At the PBE level, Cu2AsCl in P3m1 shows a density of states within about 0.2 eV of the Fermi level of 0.298 states/eV per atom and a mean Fermi velocity of 5.509 10⁵ m/s.
According to PET-OMat-S (machine-learned potential), nickel selenide in P4_2/mmc, no. 131 (-3% strain applied along the [001] axis) (remark: without LO-TO splitting) has a highest zone-center phonon frequency of 310 cm⁻¹.
At the PBE level, CsGeClI2 in Pmmm, no. 47 shows a bulk modulus of 18 GPa.
At the TPSS level, NiZnIn2 in P-3m1, no. 164 shows a density of states at the Fermi level of 0.501 states/eV per atom.
At the revPBE level, CsSnClI2 in Pmmm, no. 47 (-1% strain applied along the [010] axis) shows a hole mass (harmonic mean over directions) of 0.440 m_e, an energy relative to the unstrained cell of 0.616 meV/atom and a uniaxial stress, positive in tension of -0.404 GPa.
According to r2SCAN, BaSrTi2O6 in Fm-3m has a theoretical band gap of 2.22 eV. In experiments on Ba0.5Sr0.5TiO3 (alloy, Pm-3m), the optical gap is 3.05 eV (film, spin-coated at 5500 rpm on Si(100), annealed 850 C, reflectance Tauc plot).
According to PBEsol, α-lithium nitride (+0.5% strain applied along the [0001] axis) has a volume of 10.9 Å³ per atom. In the lab, unstrained Li3N (P6/mmm) shows a volume of 11.36 Å³/atom (diffraction).
At the PBE level, magnesium selenide in P6_3mc, no. 186 shows a density of 3.187 g/cm³, a mean distance to the nearest neighbour of 2.594 Å, a lattice constant a of 4.243 Å, a lattice constant c of 20.71 Å and a mean distance from the Se site to its 4 nearest neighbours of 2.595 Å. In experiments on MgSe (rock salt, Fm-3m), the density is 4.21 g/cm³.
According to LDA, MoSeO6 in Pmn21 (remark: doubtful: it includes the strain energy of another functional's geometry) has a formation energy of -1.21 eV per atom.
According to PBEsol, PtWSe4 in P2/m, no. 10 has a density of states within about 0.2 eV of the Fermi level of 0.528 states/eV per atom.
According to PBEsol, cubic potassium hexachlorostannate (remark: doubtful) has a hole mass (harmonic mean over directions) of 1.340 m_e.
According to PBEsol, In2AlN3 in Cmc2_1, no. 36 (-1% strain applied along the [010] axis) has a longest distance from In to its first shell of neighbours of 2.163 Å and a mean transverse strain of 0.299 %.
According to CHGNet 0.3.0+D3(BJ) (machine-learned potential), Cd2ZnS3 in P3m1, no. 156 has a volume of 23.1 Å³ per atom.
According to PBEsol, Ti6GaAs in P-6m2, no. 187 (+1% biaxial strain parallel to (0001)) has a strain normal to the (0001) plane of -0.688 %.
According to PBE, Nb3RuCN2 in I4mm, no. 107 has a volume of 11.9 Å³ per atom.
At the PBEsol level, rubidium hexafluoroantimonate in R-3, no. 148 (+1.2% biaxial strain parallel to (10-10)) shows a lattice constant c of 7.834 Å, a density of 3.969 g/cm³, a mean distance to the nearest neighbour of 2.038 Å, a shortest distance from Sb to its first shell of neighbours of 1.909 Å, a longest distance from Sb to its first shell of neighbours of 1.910 Å and a strain normal to the (10-10) plane of -0.534 %. Measurements on unstrained RbSbF6 (R-3) find c = 7.861 Å (single crystal, single-crystal X-ray diffraction).